Formula & Symmetry & System & lab value & Method & Remark & Calculated minimum vertical band gap [eV] \\
\hline
zinc-blende GaP & F-43m & - & smallest direct gap 2.78 eV (zincblende, 300 K) & hybrid DFT (HSE06) & - & 2.567 \\
In2GaAl3N6 & Cm, No. 8 & - & - & PBE0@PBE & - & 3.202 \\
Sc2AlN3 & I4/mmm, No. 139 & +3% [110] uniaxial strain & - & GW (G₀W₀@PBEsol) & - & 1.556 \\
WMo3Te8 & Pmm2, No. 25 & (010) plane strained biaxially by +2%, remaining dimensions unchanged & - & PBE0@PBE & - & 1.928 \\
Rb4ZnPAs & R3m & - & - & revTPSS & - & 1.034 \\
Ba2ZrTiO6 & P4/mmm, No. 123 & +1% [110] uniaxial strain & - & DFT-PBEsol & - & 2.334 \\
BaSnF6 & R-3, No. 148 & -0.75% isotropic strain within the (0001) plane & - & DFT-PBE & - & 5.039 \\
Ba3HfZr2O9 & Cmmm, No. 65 & +1% isotropic strain within the (001) plane & - & HSE06@PBE & - & 5.241 \\
InGa2AlO6 & Cm & - & - & DFT-PBE & - & 2.208 \\
HInO2 & Pnnm, No. 58 & - & HInO2 (Pmn21): optical gap 3.7 eV (at an unstated temperature, by diffuse reflectance, on a powder) & HSE06@PBE & - & 3.786 \\
Ba3SnTi2O9 & P4/mmm & -1% biaxial strain in the (100) plane & - & PBE0+D3(BJ)-ATM & - & 4.110 \\
PbMgSe2 & R-3m, No. 166 & at 1 gigapascals & - & HSE06@PBE & - & 1.437 \\
CdMg3S3Se & P3m1 & - & - & PBE0@PBE & - & 3.850 \\
Ga2TeSe & R3m, No. 160 & -1.5% isotropic strain within the (0001) plane & GaTe0.5Se0.5 (alloy, monoclinic, C2/m): band gap 1.8 eV (nanostructure, photoluminescence) & DFT (LDA) & - & 0.513 \\
GaAlPBi & Pmm2, No. 25 & keeping the GaAlPSb lattice & - & hybrid DFT (HSE06) & - & 0.515 \\
MoTe2 & - & sheet & - & DFT-PBEsol & - & 1.096 \\
BiSbAs2O10 & P-1, No. 2 & - & - & DFT-PBE & - & 1.086 \\
cubic K3Sb & Fm-3m, No. 225 & at 3 gigapascals & K3Sb (cubic, Fm-3m): band gap 1.4 eV (p-type) & DFT-PBE & - & 1.324 \\
cubic SrTiO3 & Pm-3m & +2% biaxial strain in the (001) plane, other dimensions held & unstrained SrTiO3 (perovskite, Pm-3m): smallest direct gap 3.75 eV (ellipsometry) & DFT (r2SCAN) & - & 2.494 \\
TiWO5 & Pmn21, No. 31 & +1% [010] uniaxial strain & - & DFT-PBE & - & 2.040 \\
NaLi3Ta2Nb2O12 & Cm, No. 8 & - & - & PBE0@PBE & - & 6.271 \\
HfSn3O8 & P-42m, No. 111 & at 4 gigapascals & - & SCAN & - & 2.567 \\
Sb2SSe2 & P3m1 & at 3 GPa & Sb2SSe2 (alloy, Pnma): band gap 1.25 eV (nanostructure, optical absorption) & hybrid DFT (HSE06) & - & 0.442 \\
Cd3ZnSSe3 & Pm & +0.8% biaxial strain in the (001) plane & - & PBE0@PBE & - & 2.167 \\
ZnSnS3 & R-3, No. 148 & - & - & DFT (r2SCAN) & - & 1.761 \\
Mg3ZnO4 & Pmmm, No. 47 & -1% [100] uniaxial strain & - & LAK & - & 4.535 \\
Sc2SeTe2 & R3m & - & - & revPBE & - & 1.067 \\
TiSi2O6 & C2, No. 5 & -1.5% isotropic strain within the (001) plane & - & PW91 & - & 4.221 \\
Sc3AlN4 & Cmmm, No. 65 & - & - & DFT-PBE & - & 0.274 \\
TlNaBa2I6 & P4/mmm, No. 123 & - & - & HSE06@PBE & - & 3.446 \\
GeSiN2O & Cm, No. 8 & - & - & HSE06@PBE & - & 5.336 \\
InAlSe3 & R3c, No. 161 & - & - & PBE0 & doubtful: the step to a band edge, which was taken from another method's bands, may not hold here & 1.565 \\